MACE-MPA-0 (machine-learned potential) predicts that Ta2Mo2CN in I-4m2, #119 has a stiffness matrix element C44 of 72.45 GPa, a Poisson's ratio (Hill) of 0.350, a longitudinal wave velocity of the polycrystalline aggregate of 5.045 km s⁻¹, a vt (polycrystal) of 2.422 km s⁻¹ and an elastic Debye temperature θD of 347.5 K.

r²SCAN gives HfRuPdSi2 in I-4m2 a bulk modulus B0 of 200 GPa.

GGA-PBEsol predicts that TaRuRhAl in P4mm has a lowest Γ-point phonon frequency excluding acoustic modes (imaginary reported as negative) of 128.0 cm^-1.

PET-OMAD-S (machine-learned potential) gives L12 LaPd3 in Pm-3m, #221 (-1.2% biaxial strain in the (001) plane) a lowest Γ-point phonon frequency excluding acoustic modes (imaginary reported as negative) of 86.97 cm^-1.

GGA-PBEsol predicts that scheelite SrWO4 in I41/a has a mass per unit volume of 6.407 g/cc, a mean nearest-neighbor separation of 1.925 angstrom, a unit cell dimension a of 5.419 angstrom, a c-axis lattice parameter of 11.85 angstrom and a mean nearest-neighbour (NN) distance of tungsten for a coordination number of 4 of 1.798 angstrom. Experiment gives it a density of 6.354 g/cm³ (scheelite) and a = 5.41, c = 11.92 Å (H0_4 type).

GGA-PBEsol gives VWC in I-4m2 (remark: without LO-TO splitting) a highest optical phonon frequency at Γ of 847 cm^-1.

GGA-PBEsol gives ruthenium monoaluminide in P6_3/mmc, #194 an elastic Debye temperature θD of 421.0 K.

GGA-PBEsol predicts that A15 Mo3Ge in Pm-3n has a V/N of 14.8 Å³ per atom.

r²SCAN gives hexagonal niobium diboride (at 4 GPa) an in-plane ρλ product of 6.114 10⁻¹⁶ Ω m² and a ρλ along the c-axis of 5.773 10⁻¹⁶ Ω m².

GGA-PBEsol predicts that A15 V3Ir has a Poisson's ratio (Hill) of 0.284, a longitudinal wave velocity of the polycrystalline aggregate of 6.352 km s⁻¹, a vt (polycrystal) of 3.491 km s⁻¹ and an elastic Debye temperature θD of 489.9 K. Measurements on it find a Debye temperature of 445 K (calorimetric, specific heat).

SCAN gives common salt (at 4 GPa) an electron effective mass m* of 0.39 m_e.

PET-MAD-S 1.6 (machine-learned potential) predicts that rock-salt lead monoselenide in Fm-3m, #225 has a V/N of 29.6 Å³ per atom. As measured, it has a volume of 28.71 Å³/atom (diffraction).

GGA-PBEsol gives lithium fluoride (remark: without LO-TO splitting) a highest optical phonon frequency at Γ of 306 cm^-1. Measurements on LiF (Fm-3m) find a highest zone-centre phonon of 305.2 cm⁻¹.

PET-OMAD-S (machine-learned potential) gives antifluorite dirubidium selenide a Voigt–Reuss–Hill shear modulus of 5.01 GPa, a VRH-averaged elastic modulus E of 13.48 GPa, a Poisson's ratio (Hill) of 0.345, a longitudinal wave velocity of the polycrystalline aggregate of 2.534 km s⁻¹, a vt (polycrystal) of 1.232 km s⁻¹ and an elastic Debye temperature θD of 118.7 K.

GGA-PBEsol gives TaIrNiAl in P4mm, #99 a bulk modulus B0 of 233 GPa.

GFN1-xTB (tight binding) predicts that w-boron nitride in P6_3mc, #186 (-0.8% biaxial strain in the (11-20) plane) has a computed band-gap energy of 9.65 eV. Experiment gives unstrained BN (hexagonal, P63/mmc) a band gap of 5.97 eV (single crystal).

GGA-PBEsol predicts that lead niobate in P-31m, #162 has a computed band-gap energy of 2.02 eV.

HSE predicts that B2NAs in P-4m2, #115 (+1% biaxial strain in the (001) plane) has a computed minimum direct band gap of 0.811 eV.

HSE06@PBE predicts that wurtzite magnesium selenide (at 3 GPa) has a computed band-gap energy of 3.81 eV. In the lab, MgSe (zincblende, F-43m) at ambient pressure shows a band gap of 4.0 eV.

r2SCAN+D3(BJ) predicts that CsRb2I3 in P-3m1, #164 has a V/N of 44.1 Å³ per atom.

GGA-PBEsol predicts that cubic BaCl2 in Fm-3m has a Voigt–Reuss–Hill shear modulus of 13.13 GPa, a VRH-averaged elastic modulus E of 34.87 GPa, a stiffness matrix element C11 of 56.67 GPa, a stiffness matrix element C12 of 22.21 GPa, a stiffness matrix element C44 of 10.94 GPa and a highest Γ-point phonon frequency of the simulation cell of 190.3 cm^-1.

PBE0@PBE gives NaNbN2 in R-3m a computed band-gap energy of 2.71 eV.

GGA-PBEsol predicts that gallium(III) antimonide (+0.75% uniaxial strain along [111]) has a bulk modulus B0 of 51 GPa. In experiments on unstrained GaSb (zincblende, F-43m), the bulk modulus is 56.3 GPa.

PET-OMAD-S (machine-learned potential) gives YRu2P2 in I4/mmm a V/N of 15.2 Å³ per atom.

PET-OMat-S (machine-learned potential) predicts that NiCu2Al in F-43m has a lowest Γ-point phonon frequency excluding acoustic modes (imaginary reported as negative) of 167.2 cm^-1.

PET-MAD-S 1.6 (machine-learned potential) gives zinc monoselenide (+2.4% biaxial strain in the (001) plane) a strain energy of 6.505 meV per atom and an average in-plane stress (tensile positive) of 1.838 GPa.

PET-OMAD-S (machine-learned potential) predicts that HfTi2B6 in R-3m, #166 has an enthalpy of formation of -1.08 eV/atom.

GGA-PBEsol gives Y4P3S in Pm-3m, #221 an enthalpy of formation of -1.86 eV/atom.

GGA-PBEsol gives NaCl-type barium monosulfide a static dielectric constant κ of 14.7. As measured, BaS (Fm-3m) has a static permittivity of 11.3.

r2SCAN+D3(BJ) gives GaAl2P2As in Cm, #8 a computed band-gap energy of 1.80 eV.

LDA (VWN) predicts that cubic disodium sulfide (at 8 GPa) (remark: doubtful) has a directional harmonic mean hole mass ⟨1/mh*⟩⁻¹ of 0.919 m_e.

GGA-PBEsol gives AlB2N3 in I-4m2, #119 (-0.8% biaxial strain in the (001) plane) a stiffness matrix element C33 of 634.1 GPa, a stiffness matrix element C44 of 238.0 GPa, a strain energy of 1.869 meV per atom, an average in-plane stress (tensile positive) of -5.050 GPa, a Poisson's ratio (Hill) of 0.213 and a longitudinal wave velocity of the polycrystalline aggregate of 13.26 km s⁻¹.